Calculated properties

| Formula | Symmetry | Functional | V/N [A^3/atom] | measured |
|---|---|---|---|---|
| AlCu | P6/mmm, #191 | HSEsol | 14.8 | AlCu (C2/m): volume 14.03 Å³/atom (diffraction) |
| ZrNbPd2Ga2 | Pm, #6 | PET-OMat-S (machine-learned potential) | 16.6 | - |